Calculated properties

r2SCAN predicts that CuNiMg in Cmcm has a volume of 13.9 Å³/atom.
r2SCAN+rVV10 predicts that BaBS3 in Pnnm has a theoretical band gap of 2.73 eV.
Ziman's formula (on r2SCAN's electron-phonon coupling, with PBEsol's spin-orbit correction) gives ZnHf4C2N in R-3m a rise of the phonon-limited resistivity with temperature at 300 K of 0.418 % per K.
HSE06+D3 predicts that sodium antimonide in P6_3/mmc has a net moment of 0.00 μB/atom.
r2SCAN predicts that AlNiTa4(221) surface in P4/mcc (no spin) has a work function of 4.24 eV.
HSE06, with r2SCAN's spin-orbit correction and a shift set by hand gives SnSe2 in Fdd2 (wavelength: 470, thickness: 400, diameter: 20, bias: 0.8, gap: HSE06, bands: semilocal, shift: -0.28) (remark: with an input set by hand) a theoretical band gap in the photodiode of 2.08 eV.
r2SCAN predicts that Co2AlO4 in Imma has a density of 5.28 g/cm³, an energy above competing phases of 0 meV/atom and a cohesive energy of 5.53 eV/atom.
Boltzmann equation in r2SCAN, with Cs's mass set to 23 predicts that Na2CsP in Pmmn (temperature: 300, mass of: Cs, mass: 23.0) has a share of the lattice thermal conductivity that is tunnelling between modes at 300 K by the Boltzmann equation in r2SCAN, with one element's mass changed of 14.19 %, a share of the heat-carrying phonons' scattering that is by four-phonon collisions at 300 K by the Boltzmann equation in r2SCAN, with one element's mass changed of 9.9 %, a free path beyond which half of the heat is carried at 300 K by the Boltzmann equation in r2SCAN, with one element's mass changed of 8.8 nm, a lattice thermal conductivity along a at 300 K by the Boltzmann equation in r2SCAN, with one element's mass changed of 2.10 W/(m K), a lattice thermal conductivity along b at 300 K by the Boltzmann equation in r2SCAN, with one element's mass changed of 1.28 W/(m K) and a lattice thermal conductivity along c at 300 K by the Boltzmann equation in r2SCAN, with one element's mass changed of 0.84 W/(m K).
r2SCAN+rVV10 gives Bi2GaTe(110) surface in P4/mmm a work function of 4.36 eV.
Boltzmann equation in r2SCAN, with Cr's mass set to 115 predicts that CrIn3O6 in R-3 (temperature: 300, grain: 20, mass of: Cr, mass: 115.0) (remark: without scattering by spins) has a lattice thermal conductivity along b at 300 K by the Boltzmann equation in r2SCAN, with one element's mass changed of 15.52 W/(m K), a lattice thermal conductivity along c at 300 K by the Boltzmann equation in r2SCAN, with one element's mass changed of 13.19 W/(m K) and a mean lattice thermal conductivity in grains of 20 nm at 300 K by the Boltzmann equation in r2SCAN, with one element's mass changed of 3.78 W/(m K).
G0W0 from r2SCAN predicts that Sn3GaCa4 in Pmm2 has a lifetime of electrons at 2 eV by G0W0 of 5.2 fs, an inelastic mean free path of electrons at 2 eV by G0W0 of 2.29 nm, an inelastic mean free path of electrons at 5 eV by G0W0 of 0.5 nm, a lifetime of holes at 2 eV by G0W0 of 3.5 fs and an inelastic mean free path of holes at 2 eV by G0W0 of 1.3 nm.
r2SCAN, with independent particles predicts that Zn2CaLi4 in Cmmm has a film's extinction coefficient k at 193 nm of 1.15 and a film's refractive index n at 193 nm of 0.69.
r2SCAN gives cubic Laves phase Ni2Yb a net moment of 0.21 μB/atom.
r2SCAN predicts that SrCu5P2 in Immm has a shear modulus of 49 GPa and a Young's modulus of 128 GPa.
r2SCAN gives AlGaAg2Te4 in I-4 (window: 150 450) a strongest infrared line between 150 and 450 cm⁻¹ of 300 cm⁻¹, a strength of the strongest infrared line between 150 and 450 cm⁻¹ of 528 km/mol per formula unit, a strength per volume of all the infrared lines between 150 and 450 cm⁻¹ of 4.93 km/mol per Å³, a share of the strongest infrared line between 150 and 450 cm⁻¹ in the strength of all of 39 % and a highest vibration at Γ, without the longitudinal shift of 300 cm⁻¹.
r2SCAN+rVV10 gives a (110) slab of baddeleyite (zirconia) a surface energy of 1.71 J/m2. Measurements on ZrO2 (monoclinic, P21/c) find a mean surface energy of 2.9 J/m² (surface enthalpy, hydrated surface, averaged over facets, calorimetry on nanoparticles).
HSE06 gives monoclinic nickel tungstate a static permittivity of 14.8. Measurements on NiWO4 (P2/c) find a static permittivity of 17.4 (298 K, eps11, at 5-500 kHz).
Boltzmann equation in r2SCAN predicts that Y2SiTe in R-3m (remark: without scattering by electrons; metallic, and in good metals electrons carry most of the heat; the lattice part leaves out scattering by electrons, so may be too high) has a ratio of the best direction's lattice thermal conductivity to the worst's at 300 K by the Boltzmann equation in r2SCAN of 1.07, a lattice thermal conductivity in its worst direction at 300 K by the Boltzmann equation in r2SCAN of 12.70 W/(m K) and a mean lattice thermal conductivity in r2SCAN at 300 K of 13.0 W/(m K).
r2SCAN predicts that SnAu2Na2(101) surface in C2/c has a surface energy of 0.51 J/m2.
r2SCAN, on the structure from HSEsol, of the electrons alone, at long wavelengths predicts that AlHg2AgTe4 in I-42m has a refractive index in r2SCAN of 3.212 and a birefringence in r2SCAN of 0.001.
evGW0 predicts that Ba2CdAs2 in Cmc21 has a theoretical band gap of 1.18 eV.
derived from AMSET without the carriers' screening of phonons (r2SCAN's bands fitted to HSE06's, with spin-orbit coupling), and from the phonons' Boltzmann equation (r2SCAN+rVV10) predicts that wurtzite cadmium sulfide (temperature: 300) has a peak figure of merit with holes at 900 K for the lattice scaled from 300 K of 0.458.
r2SCAN gives strontium metaborate in Pbcn a net moment of 0.00 μB/atom.
r2SCAN predicts that Mg5SrSi2 in Immm has a volume of 22.9 Å³/atom.
r2SCAN predicts that OsBaSi in P4/nmm has an energy of formation of -0.45 eV/atom.
r2SCAN predicts that Tc3P in I-42m has a highest vibration at Γ, without the longitudinal shift of 450 cm⁻¹, a lowest optical vibration of 31 cm⁻¹ and a root-mean-square frequency of the vibrations of 237.4 cm⁻¹.
r2SCAN+rVV10 gives TiPr2O5 in Pnma a volume of 15.1 Å³/atom.
DD-RSH-CAM with spin-orbit coupling predicts that CsPbLaF6 in P3 has a theoretical excess of the least direct gap over the band gap by DD-RSH-CAM of 0.02 eV.
Boltzmann equation in r2SCAN+rVV10, with Se's mass set to 32.1 gives ScLa3Se6 in R-3 (temperature: 300, mass of: Se, mass: 32.1) a mean lattice thermal conductivity at 300 K by the Boltzmann equation in r2SCAN, with one element's mass changed of 2.23 W/(m K), a lattice thermal conductivity in its best direction at 300 K by the Boltzmann equation in r2SCAN, with one element's mass changed of 2.49 W/(m K), a lattice thermal conductivity in its worst direction at 300 K by the Boltzmann equation in r2SCAN, with one element's mass changed of 1.70 W/(m K), a ratio of the best direction's lattice thermal conductivity to the worst's at 300 K by the Boltzmann equation in r2SCAN, with one element's mass changed of 1.47, a mean lattice thermal conductivity with one isotope of each element at 300 K by the Boltzmann equation in r2SCAN, with one element's mass changed of 2.24 W/(m K) and a mean width of the phonons, as a share of their frequency, at 300 K by the Boltzmann equation in r2SCAN, with one element's mass changed of 1.85 %.
an independent-particle absorption spectrum (r2SCAN, shifted to HSE06's gap) predicts that orthorhombic dicalcium silicide has a long-wave birefringence by independent particles of 0.104, a spread of the onset of absorption between polarisations of 0.46 eV, a long-wave refractive index by independent particles of 3.58, an electronic permittivity by independent particles of 12.85, a limiting solar efficiency of a film 50 nm thick of 6.9 % and a theoretical height of the onset of absorption above the band gap of 0.56 eV. In experiments on Ca2Si (Pnma), the refractive index is 3.53 (film, transmission and reflection spectra).
G0W0 from HSE06 predicts that chalcopyrite copper gallium telluride (start: HSE06) has a least direct gap by G0W0 from HSE06 of 1.48 eV and an excess of the least direct gap over the band gap by G0W0 from HSE06 of 0.00 eV. Experiment gives it a band gap of 1.23 eV (chalcopyrite).
r2SCAN+U predicts that strontium gallium tantalate in I4/m has a density of 7.07 g/cm³ and an energy above competing phases of -35 meV/atom.